{"compound": "body-centered cubic potassium metal", "system": "pressurized to 2 GPa", "method": "PBEsol", "remark": "doubtful", "resistivity at 300 K [μΩ cm]": 1.2, "measured": "K (Im-3m) at ambient pressure: resistivity 7 μΩ cm (273 K)"}
{"compound": "MgZnO2", "space_group": "P3m1", "system": "+4.5% uniaxial strain along [0001], other dimensions held", "method": "PBEsol+D3", "mean electron mass [electron masses]": 0.24}
{"compound": "hcp metallic lithium", "system": "under uniaxial strain of +1.5% in the [0001] direction", "method": "PBEsol", "resistivity times mean free path, ρλ (in the basal plane) [10⁻¹⁶ Ω m²]": 9.295, "resistivity times mean free path, ρλ (along c) [10⁻¹⁶ Ω m²]": 10.35}
{"compound": "ferroelectric sodium nitrite", "method": "HSE06@PBE", "theoretical smallest direct gap [eV]": 4.535, "measured": "optical gap 3.22 eV (77 K, optical absorption onset)"}